Calculated properties

Al₄AsN₃ (P4̄3m) / DFT (LDA) / volume per atom 12.7 Å3/atom
Co₃Ti₃Ge₂Si (P6̄), +0.75% (101̄0) biaxial strain / DFT-PBEsol / volume per atom 13.2 Å3/atom
Al₂Ga₃InP₆ (R3), -1% strain applied along the [11̄00] axis / DFT-PBEsol / volume per atom 20.9 Å3/atom
aluminium tantalate (Cmmm), +1% (100) biaxial strain / DFT-PBEsol / volume per atom 10.5 Å3/atom [experiment: unstrained AlTaO4 (C2/m): volume = 11.73 Å³/atom (diffraction)]
Ag3Pt (Pm-3m), +1.5% biaxial strain in the (001) plane / PW91 / volume per atom 17.2 Å3/atom
Sb₂SSeTe (R3m), -1.5% (0001) biaxial strain / r2SCAN+rVV10 / volume per atom 27.5 Å3/atom
RhRu (C2), at 8 GPa / AM05 / volume per atom 12.9 Å3/atom
Cu₅Mo (R3̄c), -1.5% (0001) biaxial strain / EAM (force field) / volume per atom 12.5 Å3/atom